Computed values

LiBaP [P-62m] by PBE -> calculated band gap 0.77 eV
L12 Pt₃Al by revPBE -> density of states within about 0.2 eV of the Fermi level 0.657 states/eV per atom, mean Fermi velocity 3.878 10⁵ m/s
BN (boron nitride) [F4̄3m, No. 216], uniaxially strained by +1.2% along [110] by r2SCAN -> volume 5.9 Å³ per atom; vs measured: unstrained BN (F-43m): volume 5.91 Å³/atom (diffraction)
CuAl [P4/mmm, No. 123] by PET-OMat-S (machine-learned potential) (remark: doubtful: it relaxed to a cell whose proportions differ from the given one's by over 8%) -> bulk modulus 111 GPa
Zr₂MoN₃ [I4/mmm, No. 139] by PBEsol -> volume 11.2 Å³ per atom
orthorhombic copper germanium selenide, under biaxial strain of -0.5% in the (001) plane by PBE+D3 -> calculated band gap 0.00 eV; vs measured: unstrained Cu2GeSe3 (Imm2): band gap 0.78 eV (direct)
PtCo₃Ti₂Si₂ [Pm, No. 6] by PET-OMat-S (machine-learned potential) (remark: without LO-TO splitting) -> highest zone-center phonon 353 cm⁻¹
wurtzite cadmium(II) oxide [P6₃mc, No. 186] by r2SCAN -> volume 16.5 Å³ per atom; vs measured: CdO (Fm-3m): volume 12.94 Å³/atom (diffraction)
Cd2ZnS2Se [P3m1] by PET-OMAD-S (machine-learned potential) -> volume 23.9 Å³ per atom
Hf (hafnium) [Im3̄m, No. 229] by PET-MAD-S 1.6 (machine-learned potential) -> volume 22.1 Å³ per atom; vs measured: Hf (P63/mmc): volume 22.35 Å³/atom (diffraction)
Pt₄Ni₄Pd₃Si₅ [Pm, No. 6] by PBEsol -> volume 13.5 Å³ per atom
GeSi₂O₆ [C222, No. 21] by SCAN -> calculated band gap 4.87 eV
ordered CeSn₀.₅Si₀.₅O₄ [I4̄m2, No. 119], under biaxial strain of -1% in the (110) plane by PBE -> lowest optical phonon at the zone centre (negative if imaginary) 80.93 cm⁻¹
W2CrO9 [P-3m1] by PET-OMAD-S (machine-learned potential) -> shear modulus (Hill average) 103.8 GPa, Young's modulus (Hill average) 269.6 GPa, elastic constant C11 352.1 GPa, elastic constant C12 141.5 GPa, elastic constant C13 177.6 GPa, elastic constant C33 315.8 GPa
GeSb₂Se₄ [I4̄m2, No. 119] by rev-vdW-DF2 -> volume 26.9 Å³ per atom
ZrCoGe₂Si₂ [C2, No. 5] by PBE -> density of states within about 0.2 eV of the Fermi level 0.594 states/eV per atom